A (001)-oriented surface of orthorhombic Nb-Ru-Pd compound Nb<sub>5</sub>Ru<sub>6</sub>Pd in #71 (12.7 Å film) was studied in HSEsol, where its calculated band gap equals 0.0 eV.
Measurements on bulk SiO2 (P42/mnm) find an optical gap of 8.75 eV (single crystal, 290 K, optical absorption threshold). Within HSE06@PBE, a (100)-oriented surface of rutile-type SiO<sub>2</sub> (4.2 Å film) is found to have a calculated band gap of 6.7 eV.
A 2D sheet of rhombohedral zirconium titanium sulfide (Zr<sub>3</sub>TiS<sub>8</sub>) in #166 (3 layers) was studied in r²SCAN+D3(BJ), where its calculated band gap equals 0.9 eV.
Measurements on bulk LiAg3Ru2O6 (C2/m) find a band gap of 0.1 eV (powder, optical conductivity). A (010)-oriented surface of monoclinic lithium silver ruthenium oxide (LiAg<sub>3</sub>Ru<sub>2</sub>O<sub>6</sub>) in #12 (8.9 Å film) was studied in DFT-HSE06, where its calculated band gap equals 0.0 eV.
A (100)-oriented surface of tetragonal magnesium cadmium zinc selenide (Mg<sub>2</sub>CdZn<sub>2</sub>Se<sub>5</sub>) in #119 (6.2 Å film) was studied in HISS, where its calculated band gap equals 3.1 eV.
monoclinic Ga<sub>6</sub>Te<sub>5</sub>Se in #8 was studied in HSE06+D3, where its calculated band gap equals 1.6 eV.
tetragonal Y-Pt-Au compound Y<sub>5</sub>PtAu<sub>4</sub> in #123 was studied in optB88-vdW, where its calculated band gap equals 0.0 eV.
Within HISS, a (110)-oriented surface of tetragonal Nb-Mo compound NbMo<sub>2</sub> in #139 (11.2 Å film) is found to have a calculated band gap of 0.0 eV.
A (11-20)-oriented surface of rhombohedral BaSrBiAt in #160 (7.5 Å film) was studied in DFT-HSE06, where its calculated band gap equals 0.8 eV.
Experiment gives ZrSe2 (P-3m1) a band gap of 1.1 eV (film, doped, 1 layer, 300 K, ARPES). A 2D sheet of hexagonal zirconium selenide (ZrSe<sub>2</sub>) in #187 (1 layer) was studied in HSE06+D3, where its calculated band gap equals 1.5 eV.
As measured, ZnO2 (Pa-3) has a band gap of 4.6 eV (nanostructure, optical absorption). Within DFT-r2SCAN, a (001)-oriented surface of cubic ZnO<sub>2</sub> (9.8 Å film) is found to have a calculated band gap of 2.5 eV.
monoclinic strontium calcium oxide (SrCa<sub>5</sub>O<sub>6</sub>) in #12 was studied in DFT-HSE06, where its calculated band gap equals 5.2 eV.
A (11-20)-oriented surface of trigonal manganese zinc oxide (Mn<sub>2</sub>ZnO<sub>6</sub>) in #162 (9.6 Å film) was studied in DFT-HSE06 (remark: doubtful), where its calculated band gap equals 0.3 eV.
Within DFT-HSE06, a sheet of SiSb2Te4 in R-3m (1 layer) is found to have a calculated band gap of 0.9 eV.
Within DFT-HSE06, a (001) film of CaCrO3 (about 8 Å thick, with S for the outermost O) (remark: doubtful) is found to have a calculated band gap of 0.7 eV.
CdIn4As4Se in R3m was studied in SOGGA, where its calculated band gap equals 0.0 eV.
orthorhombic Cs-Ni-Bi compound Cs<sub>2</sub>NiBi<sub>2</sub> in #63 was studied in DFT-HSE06, where its calculated band gap equals 1.0 eV.
The (100) surface of V5Si in Cmmm (8.1 Å film) was studied in DFT-r2SCAN, where its calculated band gap equals 0.0 eV.
A thin film exposing the (100) face of CaFe<sub>2</sub>SiP (about 8 Å thick, with Ba for the outermost Ca) was studied in PBEsol+DMFT, where its calculated band gap equals 0.0 eV.
Within DFT-PBEsol, a (010)-oriented surface of monoclinic platinum nickel germanide (PtNiGe<sub>2</sub>) in #11 (9.0 Å film) is found to have a calculated band gap of 0.0 eV.
The (100) surface of Sc2Cu2Sn in P4/mbm (7.1 Å film) was studied in DFT-HSE06, where its calculated band gap equals 0.0 eV.
Within mTASK, tetragonal Ni-Cu-Al compound Ni<sub>2</sub>CuAl<sub>3</sub> in #123 is found to have a calculated band gap of 0.0 eV.
The (100) surface of MgLaRhSi2 in I-4m2 (4.1 Å film) was studied in DFT-HSE06, where its calculated band gap equals 0.0 eV.
NbMo3 in Immm was studied in DFT (LDA), where its calculated band gap equals 0.0 eV.